First-principles data

formula & symmetry & case & method & remark & result & expt. \\
\hline
Al$_{3}$BC & P6$_{3}$/mmc, no. 194 & - & r2SCANh & - & magnetization M 0.00 μB per atom & - \\
Rb$_{4}$Ag$_{33}$Cl$_{2}$ & P$\bar{3}$, no. 147 & - & r2SCAN+rVV10 & - & weighted surface energy of the Wulff shape 0.36 J/m²; percentage of total facet area from the dominant form in the equilibrium morphology 71 %; flatness of the equilibrium crystal habit 4.47; elongation of the crystal's equilibrium form 1; Wadell sphericity of the Wulff polyhedron 0.63; formation energy ΔE$_{f}$ for a 5 nm crystallite -0.100 eV per atom & - \\
Y$_{2}$CuAl$_{3}$ & P6$_{3}$/mmc, no. 194 & - & r²SCAN & - & formation energy -0.50 eV per atom & - \\
PbLu2Se4 & Pnma & (100) surface & r2SCAN+rVV10 & - & ionisation energy 4.88 eV & - \\
CsNO$_{3}$ & R3m, no. 160 & - & r2SCAN+rVV10 & - & cell volume per atom 17.8 A^3/atom & CsNO3 (P31): volume = 18.00 Å³/atom (diffraction) \\
NbVO2(AsO4)2 & P4/n & - & r2SCAN+D4 & - & shear elastic modulus 48 GPa; Young's modulus 111 GPa & - \\
ZnRe$_{3}$N$_{6}$ & P6$_{3}$/mcm, no. 193 & - & GGA-PBEsol & - & magnetization M 0.00 μB per atom & - \\
CoPdPt & P3m1, no. 156 & - & r²SCAN & - & incompressibility 211 GPa & - \\
SrYScO$_{4}$ & Pnma, no. 62 & - & r²SCAN & - & ε$_{∞}$ (r2SCAN) 4.03 & - \\
NdAlO3 & Imma & interstitial Li & r2SCAN, against HSE06's band edges & 4f levels left out & donor transition level below the conduction band minimum 0.27 eV; deepest defect level measured from the nearest band edge 0.27 eV & - \\
Mg$_{2}$Zr$_{5}$O$_{12}$ & P$\bar{1}$, no. 2 & - & r²SCAN & - & magnetization M 0.00 μB per atom & - \\
CsK$_{2}$Sb & Fm$\bar{3}$m, no. 225 & - & r2SCAN+rVV10 & - & magnetization M 0.00 μB per atom & - \\